formula  symmetry  case  method  remark  result  experiment
inverse Heusler CoMn2Ge  -  -0.75% equibiaxial strain in (001)  r²SCAN  doubtful: the run may have ended in a false, metastable or unconverged electronic or spin state  magnetic moment per atom 2.23 μ_B/atom  unstrained CoMn2Ge (F-43m): saturation moment per atom = 0.7475 μB (polycrystal, 5 K, SQUID)
orthorhombic Ni5V  Cmmm  uniaxial [001] strain of +3%, laterally clamped  SevenNet-0 (machine-learned potential)  -  strain energy 7.567 meV per atom; σ_uniaxial (tensile > 0) 7.242 GPa  -
cubic AlAu2Zr  Fm-3m  -  EAM (force field)  -  polycrystalline longitudinal sound velocity 3.474 km/s; S-wave velocity of the polycrystalline material 1.190 km/s; elastic Debye temperature θD 149.8 K  -
monoclinic BaSeF6  C2  -  PBEsol  -  enthalpy of formation -2.55 eV per atom  -
rhombohedral ordered LaMo0.5W0.5N3  R3  fixed Lu2MoWN6 cell  DD-r²SCANH  -  photon energy at which the absorption coefficient reaches 10 μm⁻¹ 2.178 eV; 589 nm reflectivity 39.69 %; real refractive index (589 nm) 4.366; extinction coefficient k at 589 nm 0.405; real refractive index (193 nm) 1.907; extinction coefficient k at 193 nm 1.420  -
tetragonal Ni4Hf5Ge  P4/mmm  -  PET-OMat-S (machine-learned potential)  -  Hill-averaged shear modulus GH 19.41 GPa; VRH-averaged elastic modulus E 55.55 GPa; single-crystal elastic constant C11 170.4 GPa; single-crystal elastic constant C12 115.2 GPa; single-crystal elastic constant C13 116.8 GPa; single-crystal elastic constant C33 174.4 GPa  -
rhombohedral PtSn3S7Te  R3m  -  MACE-MPA-0 (machine-learned potential)  -  Hill-averaged shear modulus GH 21.66 GPa; VRH-averaged elastic modulus E 54.68 GPa; single-crystal elastic constant C11 62.72 GPa; single-crystal elastic constant C12 21.33 GPa; single-crystal elastic constant C13 22.52 GPa; single-crystal elastic constant C33 92.12 GPa  -
tetragonal Fe2CrScC  P4/mmm  -  r²SCAN  -  magnetic moment per atom 1.16 μ_B/atom  -